According to DFT (LDA), double perovskite strontium magnesium tungstate(100) surface [No. 87] (5.6 Å film) has an ionization energy of 4.90 eV.
At the hybrid DFT (HSE06) level, the (100) surface of TaAs [I41md] (3.5 Å film) shows an electron affinity of 4.65 eV.
At the DFT-PBEsol level, ordered InSe0.5S0.5 [No. 31] shows a lattice constant a of 4.038 Å, a lattice constant b of 10.85 Å and a lattice constant c of 4.454 Å.
At the HSE06@PBE level, Cd3Se2Te [No. 36] shows a calculated band gap of 0.94 eV.
According to PET-OMat-S (machine-learned potential), zircon lutetium orthovanadate(110) surface (9.9 Å film) has a surface energy of 0.76 J/m2.
At the hybrid DFT (HSE06) level, the neutral point defect H(i) in Al6P5As [No. 25] (24-atom cell) shows a calculated widest gap near the Fermi level of 1.444 eV and a calculated gap between filled and empty levels of 0.000 eV.
According to MACE-MPA-0 (machine-learned potential), ordered PbS0.4Se0.6(100) surface [No. 139] (8.5 Å film) has a surface energy of 0.21 J/m2.
At the LDA+U level, the point defect Co(Li) in InLiO [No. 123] (25% Co) (remark: doubtful) shows a density of states within about 0.4 eV of the Fermi level of 0.234 states/eV per atom and a spin polarisation near the Fermi level of -20.49 %.
According to DFT-PBEsol, ordered PdGe0.5Si0.5(100) surface [No. 31] (3.5 Å film) has a mean distance to the nearest neighbour of 2.330 Å, a distance between the film's outermost nuclei of 2.320 Å and a shortest distance between two atoms of 2.270 Å.
At the r2SCAN+rVV10 level, ordered W0.75Mo0.25SeS [No. 6] (remark: doubtful: it includes the strain energy of another functional's geometry) shows an energy of formation of -0.81 eV/atom.
At the DFT (LDA) level, an atomically thin sheet of BiSbTe3 [No. 12] (2 layers) shows an electron affinity of 4.69 eV.
At the DFT (r2SCAN) level, the neutral point defect V(Se) (site 2 of 3) in a sheet of ordered GeS0.25Se0.75 (32-atom cell) (remark: doubtful: the k-points may have missed a band edge, or a crossing of bands) shows an ionization energy of 4.56 eV.
At the DFT-PBE level, an atomically thin sheet of ordered BiTa0.5Nb0.5Se4 (remark: doubtful: it includes the strain energy of another functional's geometry) shows an energy of formation of -0.48 eV/atom.
At the DFT-PBEsol level, the neutral point defect V(Ta) in TiTaSi4 [No. 22] (48-atom cell, from the pure elements) shows a defect formation energy of 3.62 eV.
According to DFT (r2SCAN), S substituting for Se in kieserite-type MgH2SeO5 [C2/c] (1 in 4) (remark: doubtful: it includes the strain energy of another functional's geometry) has a substitution energy of -3.47 eV.
At the DFT-PBEsol level, the point defect Bi(Te) (site 1 of 4) in ordered Sn0.2Ge0.8Se0.2Te0.8 [No. 8] (1 in 12) (remark: doubtful) shows a lattice constant c of 17.52 Å.
Measurements on Ge (Fd-3m) find a volume of 22.64 Å³/atom (298 K, diffraction). At the PET-OMat-S+D3(BJ) (machine-learned potential) level, germanium [No. 139] shows a volume of 24.5 Å³/atom.
According to DFT-PBEsol, ordered In0.5Al0.5N [No. 156] has a lattice constant a of 3.307 Å, a lattice constant c of 5.449 Å, a density of 5.464 g/cm³, a mean distance to the nearest neighbour of 1.953 Å and a mean distance from In to its 4 nearest neighbours of 2.115 Å.
According to DFT-PBEsol, a (10-10) film of Sc2AlN3 (about 8 Å thick ({211} on the underlying cubic axes), with Y for the outermost Sc) has a calculated band gap of 0.40 eV.
At the PBE0@PBE level, the point defect N(O) (next to 1 Al, 1 La and 2 Y) in LaY2AlO6 [No. 146] (8.33% N) shows a calculated gap between filled and empty levels of 2.992 eV, a net spin moment of the cell of 1 μB and a largest spin moment on one atom of 0.254 μB.
According to DFT-PBEsol, a neutral Se-on-S antisite (site 3 of 3) in a sheet of W2S3Se (36-atom cell) (remark: doubtful) has an ionization energy of 5.34 eV.
At the MEAM (force field) level, the (111) surface of CoCu3 [Pm-3m] (6.1 Å film) shows a surface energy of 1.28 J/m2.
According to PBE+D3(BJ), an atomically thin sheet of ordered In0.75Ga0.25Se0.75S0.25 [No. 6] (1 layer) has a cleavage energy of 0.30 J/m2.
According to DFT-PBE, the point defect Al(Si) (next to 2 Si, 4 Ti and 3 Zr) in ordered Zr0.5Ti0.5Si [No. 31] (1 in 16) has a density of states within about 0.4 eV of the Fermi level of 0.374 states/eV per atom.